Simulation summary

## CsBr2F in P4mm
r2SCAN meta-GGA results
magnetic moment: 0.0 μB/atom

## In6O12Te in R-3, no. 148
HSE06 hybrid DFT results
theoretical direct band gap: 2.87 eV

## InIO5 in C2/m, (001) surface
HSE06, with the vacuum from r2SCAN+rVV10 results
ionization energy (HSE06): 9.54 eV
HSE06 electron affinity of the most stable surface: 6.01 eV

## Ca3IrPt2Sr3 in P-62m, no. 189, interstitial H (H(i))
r2SCAN meta-GGA results
binding energy for single-H insertion: 0.82 eV
change in cell volume induced by one extra hydrogen atom: 1.9 Å3
change in the cell's net magnetic moment due to a single hydrogen interstitial: 0.00 Bohr magnetons

## Mo2O8Zr in P-3m1, no. 164
r2SCAN meta-GGA results
volume per atom: 17 Å³/atom
experiment: Mo2O8Zr (C2/c): volume = 13.00 Å³/atom (diffraction)

## ThCuSi in P63/mmc
r2SCAN meta-GGA results
volume per atom: 20 Å³/atom

## CaMoNa4O6 in Fddd, no. 70, Na self-interstitial (Na(i))
r2SCAN meta-GGA results
binding energy for single-Na insertion: -1.02 eV
intercalation voltage for one added Na atom: -1.02 V
change in cell volume induced by one extra sodium atom: 21.6 Å3
change in the cell's net magnetic moment due to a single sodium interstitial: 1 Bohr magnetons

## monoclinic Li2O3Zr
r2SCAN+rVV10 results
ΔE_f: -3.0 eV atom⁻¹
experiment: formation enthalpy = -1777 kJ/mol (298.15 K, isoperibol solution calorimetry)

## CuGaSiTe4 (110) surface in I-4, no. 82, against: TiO2
r2SCAN+rVV10 results
ionization potential (semilocal DFT): 5.31 eV
semi-local DFT electron affinity (EA): 4.22 eV

## Co5Ge2Mn in P4/mmm, no. 123
r2SCAN meta-GGA results
ΔE_f: -0.2 eV atom⁻¹

## O3SiSr in Pm-3m, no. 221
r2SCAN+rVV10 results
volume per atom: 10 Å³/atom
experiment: O3SiSr (C2/c): volume = 14.87 Å³/atom (293 K, diffraction)

## Pd(100)|MgO|NiO|NiO at +1.5% strain
VASP (PBE+U) results
work function: 3.88 eV
energy of ordering: 64.6 meV
film stress: -11.0 N/m
work of separation W_sep: 0.723 J m⁻²